Ce5C2Cl9 (P-1): theory against experiment

### Volume
| source | value | notes |
|---|---|---|
| r2SCAN+U | 24.32 Å³/atom | calculated |
| experiment | 23.93 Å³/atom | diffraction |